AlSb in F-43m, (110) surface, 4.4 Å film
functional: PBE
remark: doubtful: it includes the strain energy of another functional's geometry
surface energy: 0.45 J/m2

tetragonal NbTiN2 in #141
functional: LDA
density of states within about 0.2 eV of the Fermi level: 0.449 states/eV per atom

anhydrite (CaSO4) in Cmcm, (001) surface, 3.5 Å film
functional: PBEsol
ionization potential: 6.86 eV

B2 CoBe(110) surface, t_film = 11.0 Å
functional: PBE
magnetic moment: 0.26 μB/atom

MoSTe in Cm, sheet, 2 layers
functional: PBE+D3(BJ)
cleavage energy: 0.56 J/m2

hexagonal copper(II) selenide in #194
functional: PBEsol
formation energy: -0.01 eV/atom
experimental value: CuSe (α, P63/mmc): formation enthalpy = -39.5 kJ/mol (298.15 K, direct synthesis calorimetry)

monoclinic AlGa3N2P2 in #8, neutral Va_Ga (next to 2 N), supercell size: 32 atoms
functional: r2SCAN
net spin moment of the cell: 0.995 μB
largest spin moment on one atom: 0.229 μB

zinc-blende SiGe
functional: PBEsol
energy of mixing from Si and Ge in the Fd-3m structure: 25.02 meV/atom

antifluorite Mg2Sn in Fm-3m, (111) surface, 7.9 Å film
functional: PBE
electron affinity: 3.07 eV

monoclinic AlGa2Y2N5 in #8
functional: PBEsol
electron effective mass: 0.80 m_e

rutile tin dioxide in #136
functional: LDA
volume: 12.2 Å³/atom
experimental value: volume = 11.91 Å³/atom (diffraction)

triclinic ZrHfAg4Ba2O8 in #2
functional: MACE-MPA-0 (machine-learned potential)
bulk modulus: 81 GPa

rhombohedral BiSbS3 in #160, nanosheet, 3 layers thick
functional: PBE+D3(BJ)
remark: doubtful
ionization potential: 5.70 eV

orthorhombic SnGe in #51
functional: PBE
density of states within about 0.2 eV of the Fermi level: 0.088 states/eV per atom

orthorhombic PtCoGeSi(010) surface in #26, t_film = 6.0 Å
functional: r2SCAN
mean distance to the nearest neighbour: 2.289 Å
distance between the film's outermost nuclei: 4.557 Å
shortest distance between two atoms: 2.249 Å

BiSb3O4Br4, nanosheet
functional: LDA
calculated band gap: 1.69 eV

tetragonal SnMg2SiN4 in #82
functional: LDA
hole mass (harmonic mean over directions): 1.042 m_e

TiNbC2 in P4/mmm
functional: WC
volume: 10.6 Å³/atom

trigonal AlInSbAs in #156
functional: r2SCAN
lattice constant a: 4.304 Å
lattice constant c: 7.170 Å

cubic Ba6N2AsP in #225
functional: PBEsol
volume: 30.3 Å³/atom

rhombohedral SnSi6Ge7 in #146
functional: HSEsol
calculated widest gap near the Fermi level: 1.102 eV
calculated gap between filled and empty levels: 1.102 eV

TiO2 in P3121, (10-11) surface, 7.8 Å film
functional: PBE
remark: doubtful: it includes the strain energy of another functional's geometry
surface energy: 0.32 J/m2
experimental value: TiO2 (rutile, P42/mnm): mean surface energy = 2.2 J/m² (anhydrous surface)

tetragonal TiHf2C3(110) surface in #139, t_film = 9.1 Å
functional: r2SCAN
work function: 4.09 eV

tetragonal NiFeLi2O4 in #119, neutral Va_Li (site 1 of 2), supercell size: 32 atoms
functional: LDA
largest spin moment on one atom: 2.183 μB